DFT results

Calculations on RbNbO3 (rubidium niobate) (Pm) (on the lattice of KNbO3) with AM05 yield a computed energy band gap of 1.77 eV.

With DFT-LDA, we obtain for Co3Fe13 (P4/mmm) a computed energy band gap of 0.00 eV.

Calculations on Na3SbSeS3 (R3m) (-0.75% biaxial strain in the (0001) plane) with MACE-MPA-0 (machine-learned potential) yield an E_strain of 0.125 meV atom⁻¹ and a half-trace of the in-plane stress tensor (compression negative) of -0.102 GPa.

Calculations on PbMn (P2_13) with rev-vdW-DF2 yield a formation energy from the elements of 0.55 eV per atom.

Calculations on Hg5CdS6 (Pm) with revTPSS (remark: doubtful: it includes the strain energy of another functional's geometry) yield a formation energy from the elements of -0.16 eV per atom.

With DFT (PBE), we obtain for Al2Ga3InN6 (P3m1) (+0.75% biaxial strain in the (0001) plane) a computed energy band gap of 1.07 eV.

Calculations on In3Au3Co2 (P3m1) (+1.5% uniaxial strain along [0001]) with DFT-LDA yield a volume of 18.9 Å³ per atom.

Calculations on SnVTe4 (P3m1) with DFT-LDA yield a mean density of states in a window of roughly ±0.2 eV centred on E_F of 0.780 states/eV per atom, a spin polarization near the Fermi level of 52.50 % and a maximum local spin moment of 1.473 Bohr magnetons.

Calculations on face-centered cubic potassium metal with DFT (PBE) yield a mean density of states in a window of roughly ±0.2 eV centred on E_F of 0.770 states/eV per atom, an average electron speed at the Fermi level of 8.085 10⁵ m/s and a ΔE vs. BCC of -3.11 meV atom⁻¹.

Calculations on In2SbAlN4 (I-4) (on the lattice of In2GaAlN4) with r2SCAN meta-GGA yield a mean density of states in a window of roughly ±0.2 eV centred on E_F of 0.148 states/eV per atom.

With revPBE, we obtain for ordered Ta0.5Nb0.5C (P4/mmm) a formation energy from the elements of -0.64 eV per atom.

With SevenNet-0 (machine-learned potential), we obtain for MnNiSb (I-4m2) (remark: not the ground state) a volume of 17.3 Å³ per atom. As measured, MnNiSb (F-43m) has a volume of 17.23 Å³/atom (diffraction).

Calculations on NaFeN (P63mc) (+0.5% biaxial strain in the (10-10) plane) with PET-OMat-S+D3(BJ) (machine-learned potential) (remark: without LO-TO splitting) yield an ω_max(Γ) of 632 1/cm.

With rigid-ion Morse (force field), we obtain for cubic BaZrO3 (Pm-3m) (+1.5% biaxial strain in the (001) plane) (remark: without LO-TO splitting) an ω_max(Γ) of 841 1/cm. Experimentally, unstrained BaZrO3 (cubic perovskite, Pm-3m) has a highest zone-centre phonon of 516 cm⁻¹ (single crystal, infrared reflectivity with Kramers-Kronig analysis).

Calculations on TaWCr2P4 (Amm2) with r2SCAN meta-GGA yield a mean density of states in a window of roughly ±0.2 eV centred on E_F of 0.384 states/eV per atom.

With DFT (PBEsol), we obtain for LiZnP (lithium zinc phosphide) (F-43m) (-1% biaxial strain in the (001) plane) a volume of 15.0 Å³ per atom. Experiment gives unstrained LiZnP (F-43m) a volume of 16.08 Å³/atom (diffraction).